Crystal, Symmetry, System, Functional, Remark, Result, experiment
spinel Sc2MgSe4, -, -, DFT-HSE06, -, calculated band gap 2.03 eV, "band gap = 2.3 eV (powder, optical absorption)"
monoclinic Ta10Te5Se13, Cm, -, r²SCAN+rVV10, the magnetic order is undecided, largest local moment 0.16 μB; saturation magnetization 0.00 T; magnitude of the spin polarization at the Fermi level 0.00 %; E(lowest non-FM order) − E(FM) -1 meV per magnetic atom, -
triclinic Ru2Cr2La3SrO12, P1, neutral oxygen vacancy defect (v_O), DFT-r2SCAN, -, ΔM_tot per vacancy 0.00 μB, -
monoclinic Hg2CdSe3 (mercury cadmium selenide), Cc, -, DFT-HSE06, -, calculated E_g (direct) 0.37 eV; calculated E_gap with SO coupling 0.25 eV, -
Sr4Al6WO16, I-43m, -, DFT-r2SCAN, -, V/N 16.0 A^3/atom, volume = 15.48 Å³/atom (diffraction)
rhombohedral CeInB2O6, R-3, -, DFT-HSE06, the magnetic order is undecided, total magnetic moment per atom 0.10 Bohr magnetons per atom, -
monoclinic Zn4GeS6(001) surface, Cc, -, DFT-r2SCAN, -, specific surface energy 0.35 J/m², -
tetragonal Cs2K2Mg3F10 (cesium potassium magnesium fluoride), I4/mmm, wavelength: 589, "HSE06 with independent particles, at long wavelengths", -, HSE06 independent-particle refractive index in the long-wavelength limit 1.47; static-limit birefringence Δn(0) at the HSE06 independent-particle level 0.002, -
triclinic V5TaAl4Ga3Zn10CuN24, P1, lithium on the zinc site (Li_Zn), "r²SCAN, against HSE06's band edges", -, E_A − E_V 0.31 eV; depth of the defect's deepest level from the nearer band edge 0.31 eV; acceptor PL peak energy 1.63 eV; classical capture barrier height in the configuration coordinate diagram 3.57 eV, -
InSb2Se3S3, P2/m, -, r²SCAN+rVV10, -, density 5.15 g/cm3; energy relative to competing phases 80 meV per atom; atomization energy per atom 3.15 eV/atom; total DOS at the Fermi energy 0.28 per eV per atom, -
monoclinic Nb8Al7MnO31F, Cm, -, DFT-r2SCAN, -, bulk modulus 178 GPa, -
rhombohedral Bi3ScS6 (bismuth scandium sulfide), R-3, (10-11) surface plane, r²SCAN+rVV10, -, specific surface energy 0.48 J/m², -
Dy3Rh4Ge13, Pm-3n, (110) surface, DFT-r2SCAN, -, specific surface energy 1.03 J/m², -
tetragonal NH4Rb4Mn2Cl9(001) surface, I-4m2, against: CdTe, r²SCAN+rVV10, -, E_vac − E_VBM (semilocal DFT) 5.08 eV; semilocal EA 1.39 eV, -
NiAs-type CrSb(10-12) surface, P6_3/mmc, -, DFT-r2SCAN, -, "r2SCAN E_ads(NH3, molecular) -1.21 eV", -
A15 GaMo3(211) surface, -, -, DFT-r2SCAN, -, work function φ 4.23 eV, -
rhombohedral GaAlTe2 (gallium aluminum telluride), R3m, -, r²SCAN+rVV10, -, total magnetic moment per atom 0.00 Bohr magnetons per atom, -
rhombohedral BSe, R3m, -, HSE06+D3, -, calculated E_g (direct) 3.87 eV; calculated E_gap with SO coupling 2.40 eV; density 4.82 g/cm3; energy relative to competing phases 27 meV per atom, -
BaSm2ZnSe5, I4/mcm, -, DFT-HSE06, 4f levels left out, calculated E_g (direct) 1.35 eV, -
monoclinic Hf2Ta4C5 (hafnium tantalum carbide), C2/m, -, DFT-r2SCAN, -, modulus of rigidity 175 GPa; Young's modulus E 429 GPa, -
ScHf2PtGeSi, Cmcm, "(010) surface, slab: large", "learned potential, on a structure that it relaxed and DFT didn't", -, "adsorption energy of CO predicted by a machine-learned interatomic potential on its own optimized structure, with no DFT optimization -1.37 eV", -
monoclinic SiOS, C2, -, DFT-r2SCAN, -, bulk modulus 13 GPa, -
monoclinic Ge3Se4, C2/m, -, DFT-r2SCAN, -, modulus of rigidity 24 GPa; Young's modulus E 62 GPa, -
tetragonal CuZn2GaTe4 (copper zinc gallium telluride), I-4, -, HSE06 with spin-orbit coupling, -, calculated band gap 1.21 eV, -